{"formula": "Mg2Ga2Se2S3", "sg": "P-3m1, no. 164", "xc": "r²SCAN+rVV10", "formation energy [eV/atom]": -1.18}
{"formula": "TlPb2BiTe4", "sg": "Cmmm, no. 65", "xc": "r²SCAN+rVV10", "volume [Å³/atom]": 34.4}
{"formula": "double perovskite lanthanum magnesium titanate", "xc": "r²SCAN", "remark": "without LO-TO splitting", "highest zone-center phonon frequency [cm-1]": 711, "observed": "highest zone-centre phonon 722.2 cm⁻¹ (powder, Raman)"}
{"formula": "SrRe2O8 (strontium perrhenate)", "sg": "P4/nnc, no. 126", "case": "gap: own, wavelength: 589, thickness: 500", "xc": "r²SCAN with independent particles and r²SCAN's gap, at long wavelengths", "long-wave refractive index by independent particles": 1.83, "long-wave birefringence by independent particles": 0.005}
{"formula": "Tc2FeP4", "sg": "C2/m", "xc": "r²SCAN", "density [g/cm³]": 6.57, "energy above competing phases [meV/atom]": 36, "cohesive energy [eV/atom]": 4.91, "states at Fermi level [per eV per atom]": 0.36}
{"formula": "BaMgGeS4", "sg": "I-4, no. 82", "xc": "r²SCAN", "hole mass in the heaviest direction [mₑ]": 1.87, "holes' distance to the next band at their edge [eV]": 0.26, "least vertical distance from the electrons' band to the next, near its edge [eV]": 2.08, "holes' least distance to the next band, among the states near their edge [eV]": 0.20}
{"formula": "KNa2B3O6", "sg": "C2/c, no. 15", "xc": "r²SCAN", "computed least direct gap [eV]": 4.82}
{"formula": "ReAlSi", "sg": "Ibam, no. 72", "xc": "r²SCAN", "electron mass in the lightest direction [mₑ]": 0.33, "electron mass in the heaviest direction [mₑ]": 0.87, "density-of-states mass of the electrons [mₑ]": 1.42, "electrons' distance to the next band at their edge [eV]": 1.46, "electrons' least distance to the next band, among the states near their edge [eV]": 0.21, "hole mass in the lightest direction [mₑ]": 0.21}